Calculated properties

Co3Cu2 (P3m1), -2% biaxial strain in the (0001) plane by GGA-PBE → volume 11.0 Å³ per atom
hcp Fe by RPBE → volume 10.4 Å³ per atom; vs experimental value: Fe (Im-3m): volume 11.64 Å³/atom (10 K, diffraction)
LaTaO<sub>4</sub> (Cmc2<sub>1</sub>) by WC → volume 13.4 Å³ per atom; vs experimental value: volume 13.72 Å³/atom (diffraction)
SnZnS2 (Pm) by rVV10 → volume 26.0 Å³ per atom
KLi<sub>6</sub>BiO<sub>6</sub> (R-3m), +0.5% uniaxial deformation along [1-100] by PBE+D4 → volume 11.0 Å³ per atom; vs experimental value: unstrained KLi6BiO6 (R-3m): volume 10.65 Å³/atom (293 K, diffraction)
Pb<sub>2</sub>SSe (R-3m) by PET-MAD-S 1.6 (machine-learned potential) → volume 28.1 Å³ per atom
Al3GaP4 (Cm), +1.2% uniaxial strain along [010] by GGA-PBEsol → volume 20.5 Å³ per atom
Ba2LaAg3O6 (P4/mmm), +3% biaxial strain in the (110) plane by GGA-PBEsol → volume 17.8 Å³ per atom
HfTi3Se8 (Cmmm) by GGA-PBEsol → volume 20.5 Å³ per atom
Sn<sub>2</sub>Ge<sub>2</sub>SSe<sub>3</sub> (Pm), -2% biaxial strain parallel to (001) by r²SCAN+rVV10 → volume 24.2 Å³ per atom
TaVO<sub>5</sub> (Pmn2<sub>1</sub>) by PET-OMAD-S (machine-learned potential) → volume 12.9 Å³ per atom; vs experimental value: TaVO5 (Pnma): volume 16.19 Å³/atom (diffraction)
bronze-phase TiO<sub>2</sub>, +3.6% uniaxial deformation along [010] by Buckingham (force field) → volume 12.2 Å³ per atom; vs experimental value: unstrained TiO2 (P42/mnm): volume 10.39 Å³/atom (300 K, diffraction)